an estimate of Ce³⁺'s light (PBEsol ΔSCF and a learned potential's force constants, scaled to measurement) gives Gd₂ZrO₅ (Cmcm) an estimated energy of Ce³⁺'s 5d-4f emission of 3.11 eV.